Task: estimate the r2SCAN+rVV10 result for zabuyelite (dilithium carbonate) (space group C2/c).
Answer: mean atomic volume 9 Å3/atom
In the lab, it shows a volume of 9.74 Å³/atom (diffraction).